DFT results

Within r2SCAN+rVV10, RbGaZrCl6 (P-31c, trigonal) is found to have a volume of 32.0 Å³/atom. Ba2Cd2O2SeS (P3m1) was studied in r2SCAN+rVV10, where its volume equals 24.2 Å³/atom. Within DFT-r2SCAN, Y5Ga3 (P4/ncc, tetragonal) is found to have a volume of 25.9 Å³/atom. Experimentally, it has a volume of 25.85 Å³/atom (diffraction). LiLa2VO6 (P-1, triclinic) was studied in DFT-r2SCAN, where its volume equals 14.0 Å³/atom. LaScSe3 (Pnma) was studied in r2SCAN+rVV10, where its volume equals 24.3 Å³/atom. Sr2AcBiO6 (P21/c, monoclinic) was studied in DFT-r2SCAN, where its volume equals 16.4 Å³/atom. Within r2SCAN+rVV10, CoVSe2 (P-4m2, tetragonal) is found to have a volume of 20.3 Å³/atom. Ra4SrH10 (R-3m) was studied in DFT-r2SCAN, where its volume equals 22.1 Å³/atom. Sr2SnSe5 (P21212, orthorhombic) was studied in r2SCAN+rVV10, where its volume equals 27.0 Å³/atom. Measurements on it find a volume of 26.99 Å³/atom (293 K, diffraction). Within DFT-r2SCAN, Mg5CrSe6 (C2/m, monoclinic) is found to have a volume of 20.3 Å³/atom. lanarkite-type Pb2O(SeO4) was studied in DFT-r2SCAN, where its volume equals 16.6 Å³/atom. CeRhIrGe2 (P4/nmm, tetragonal) was studied in DFT-r2SCAN, where its volume equals 18.3 Å³/atom. Within r2SCAN+rVV10, BaCa2CdBr8 (P2/m, monoclinic) is found to have a volume of 33.6 Å³/atom. Within DFT-r2SCAN, Ti2FePt9 (P4/mmm, tetragonal) is found to have a volume of 14.9 Å³/atom. Sr2Pd3ZnGe4 (P-4m2) was studied in DFT-r2SCAN, where its volume equals 19.8 Å³/atom. Within r2SCAN+U, Li4Fe3Cr3Sn2O16 (P1) is found to have a volume of 10.3 Å³/atom.